DFT results

* ordered Ta0.75Nb0.25C (Pm-3m), +1.6% (001) biaxial strain: DFT (PBEsol) total DOS at the Fermi energy 0.348 states/eV per atom
* PtTiSi (F-43m), -0.8% (001) biaxial strain: PBE0 calculated band gap Eg 2.32 eV
* ordered Ta0.5Nb0.5C (P-6), under an applied pressure of 10 GPa: DFT (PBE) calculated band gap Eg 0.00 eV
* Ag3PS4 (Pmn21): DFT (PBEsol) reciprocal of the direction-averaged inverse hole effective mass 0.772 m0
* Ho2Ni12P7 (P-6): DFT (PBE) formation energy per atom -0.78 eV atom⁻¹
* rutile VO2: PBEsol+U net magnetization 0.33 μ_B/atom
* W2Nb2C3 (I4/mmm): DFT (LDA) electronic density of states near the Fermi level (within about 0.2 eV) 0.509 states/eV per atom
* Ti2CuNiAl8 (P4/mmm): DFT (PBEsol) cell volume per atom 18.0 Å^3/atom
* cubic perovskite PbSnO3 (Pm-3m), +2% uniaxial strain along [001]: vdW-DF-C09 (remark: doubtful) reciprocal of the direction-averaged inverse hole effective mass 1.536 m0
* ordered Hf0.25Zr0.75N (Cmmm): PET-OMat-S (machine-learned potential) VRH shear modulus G 131.4 GPa, Young's modulus (Voigt–Reuss–Hill average) 333.3 GPa, Poisson's ratio (Hill) 0.268, polycrystalline longitudinal sound velocity 6.876 km s⁻¹, shear sound speed (polycrystalline) 3.870 km s⁻¹, Debye temperature from elastic constants 559.6 K
* L10 FePt (P4/mmm): PBE+rVV10L net magnetization 1.63 μ_B/atom; vs observed: net moment 1.7 μB/atom
* Nb3VPt4O13 (R3m): DFT (r2SCAN) maximum local spin moment 0.420 Bohr magnetons